DFT results

According to GGA-PBEsol, tungsten vanadium nitride (WVN₂) (#123) (at a pressure of 2.5 GPa) has a lattice constant a of 2.980 Å, a lattice constant c of 4.175 Å, a density of 11.77 g/cm³, a mean distance to the nearest neighbour of 2.087 Å and a mean distance from the W site to its 6 nearest neighbours of 2.101 Å.

At the r²SCAN level, Cs₂AgSbBr₆ double perovskite (#225) shows a lattice constant a of 11.23 Å, a density of 4.570 g/cm³, a mean distance to the nearest neighbour of 3.037 Å, a shortest distance from Ag to its first shell of neighbours of 2.814 Å and a longest distance from Ag to its first shell of neighbours of 2.814 Å. Measurements on Cs2AgSbBr6 (Fm-3m) find a = 11.158 Å (single crystal, single-crystal X-ray diffraction).